First-principles data

1. TiBr₂ (titanium dibromide) in Fm-3m: DFT (PBEsol) density 4.989 g/cm³, mean distance to the nearest neighbour 2.821 Å, lattice constant a 6.515 Å, mean distance from the Br site to its 10 nearest neighbours 3.083 Å; vs experiment: TiBr2 (CdI2 type, P-3m1): density 4.66 g/cm³ (X-ray diffraction)
2. BInN2 in I-42d: DFT-LDA formation energy -0.61 eV/atom
3. TiZrN₂ in P-6m2: r2SCAN meta-GGA formation energy -1.80 eV/atom
4. NbTa in Pm-3m, on the lattice of NbW: r2SCAN meta-GGA density of states within about 0.2 eV of the Fermi level 1.309 states/eV per atom, mean Fermi velocity 5.939 10⁵ m/s, Drude plasma energy (mean over directions) 9.731 eV, resistivity times mean free path, ρλ (mean over directions) 3.852 10⁻¹⁶ Ω m²
5. periclase (magnesium oxide), -3.6% biaxial strain in the (111) plane, other dimensions held: GW (G0W0 from PBE) calculated smallest direct gap 7.937 eV; vs experiment: unstrained MgO (magnesia, Fm-3m): band gap 7.8 eV
6. 8H-silicon carbide, started as P63mc (form 1): DFT-LDA energy relative to the zinc blende structure -0.78 meV/atom
7. Mg₃Sn₂S₂ in R-3m: r2SCAN meta-GGA density of states within about 0.2 eV of the Fermi level 0.345 states/eV per atom, elastic constant C11 48.08 GPa, elastic constant C12 26.49 GPa, elastic constant C13 28.34 GPa, elastic constant C33 85.47 GPa, elastic constant C44 3.43 GPa
8. RuGa in R-3m: DFT (PBEsol) density of states within about 0.4 eV of the Fermi level 0.779 states/eV per atom, shear modulus (Hill average) 103.0 GPa, Young's modulus (Hill average) 268.7 GPa, elastic constant C11 381.1 GPa, elastic constant C12 161.5 GPa, elastic constant C13 145.8 GPa
9. rock-salt NbC in Fm-3m, +0.75% uniaxial strain along [001]: DFT (PBEsol) volume 11.1 Å³/atom; vs experiment: unstrained NbC (Fm-3m): volume 11.16 Å³/atom (diffraction)
10. ZnO (zinc oxide) in F-43m, -2% biaxial strain in the (001) plane: DFT (PBE) calculated smallest direct gap 0.686 eV; vs experiment: unstrained ZnO (zinc blende, F-43m): band gap 3.27 eV
11. Ge₃Si in P-4m2: GW (G0W0 from PBE) calculated smallest direct gap 1.006 eV
12. Zn₂STe in R3m, -1.5% uniaxial strain along [0001]: DFT (PBEsol) longitudinal speed of sound in a polycrystal 4.371 km/s, transverse speed of sound in a polycrystal 2.296 km/s, elastic Debye temperature 267.8 K